Computed values

Formula, Symmetry, Theory, Remark, Result, experimental value
ordered BiSbS₀.₅Te₂.₅, Cm, SevenNet-l3i5+D3(BJ) (machine-learned potential), without LO-TO splitting, highest zone-center phonon frequency 165 cm⁻¹, -
ZnSiO₃, Pnc2, r²SCAN+D3(BJ)-ATM, -, volume 8.6 Å³ per atom, ZnSiO3 (C2/c): volume 11.05 Å³/atom (diffraction)